## tungsten(VI) sulfide (Pm-3m, #221), -0.5% uniaxial strain along [111]
PET-OMat-S (machine-learned potential) results
cell volume per atom: 25.7 Å3/atom

## Pb2S4SnZn (P4/mmm, #123)
rSCAN results
cell volume per atom: 24.0 Å3/atom

## Ag4Ba2InPb3 (P-4m2, #115)
HSE03 results
cell volume per atom: 28.6 Å3/atom

## InNZr3 (Pm-3m, #221)
GGA-PBEsol results
cell volume per atom: 17.7 Å3/atom

## hexagonal cadmium(II) telluride
HSE results
cell volume per atom: 35.3 Å3/atom
experimental value: CdTe (F-43m): volume 34.01 Å³/atom (diffraction)

## FeCuSi (Cmcm)
GGA-PBEsol results
cell volume per atom: 11.1 Å3/atom

## pseudobrookite-type O5Sc2Ti, +1.6% biaxial strain in the (001) plane
MACE-MPA-0 (machine-learned potential) results
cell volume per atom: 13.1 Å3/atom

## Zr4N4BrClI2 (Aem2)
r2SCAN+D3(BJ) results
cell volume per atom: 23.1 Å3/atom

## SnZnO2 (P21/m), at 10 GPa
MACE-MPA-0+D3(BJ) (machine-learned potential) results
cell volume per atom: 13.0 Å3/atom

## CHfNW (P3m1, #156)
MACE-MPA-0 (machine-learned potential) results
cell volume per atom: 11.6 Å3/atom

## CaFeO6RaSr (F-43m, #216)
r2SCAN+rVV10 results
cell volume per atom: 13.6 Å3/atom

## carbon dioxide phase III
PBEsol+D3 results
cell volume per atom: 13.1 Å3/atom
experimental value: CO2 (Pa-3): volume 14.82 Å³/atom (150 K, diffraction)

## Zn6S2SeTe3 (P3m1)
Stillinger-Weber (force field) results
cell volume per atom: 24.7 Å3/atom

## AgO8P2Rh (C2/m, #12), +1% biaxial strain in the (001) plane
GGA-PBEsol results
remark: doubtful
cell volume per atom: 12.2 Å3/atom

## Mn2PtSc3 (P4/mmm, #123)
MACE-MPA-0 (machine-learned potential) results
cell volume per atom: 17.6 Å3/atom

## CdF6Ni (R-3, #148)
PET-OMat-S (machine-learned potential) results
cell volume per atom: 13.2 Å3/atom

## Ga3Se4 (R-3m, #166)
rev-vdW-DF2 results
cell volume per atom: 21.7 Å3/atom

## C4F4S3 (P-1, #2)
HSE06+D3(BJ) results
cell volume per atom: 16.5 Å3/atom

## elemental silicon
PET-MAD-S 1.6 (machine-learned potential) results
cell volume per atom: 20.2 Å3/atom
experimental value: volume 20.02 Å³/atom (diffraction)

## CH3F2NOS (P-1, #2), +2% biaxial strain in the (100) plane
r2SCAN+D3(BJ) results
cell volume per atom: 11.4 Å3/atom

## SrZrIrAl (F-43m)
WC results
cell volume per atom: 19.1 Å3/atom

## Bi3SbTl4 (I4/mmm, #139)
r²SCAN results
cell volume per atom: 31.2 Å3/atom

## ordered HgTe0.375Se0.625 (Cm, #8)
rVV10 results
cell volume per atom: 31.5 Å3/atom

## F6Na2Th (Immm, #71)
SevenNet-l3i5 (machine-learned potential) results
cell volume per atom: 15.1 Å3/atom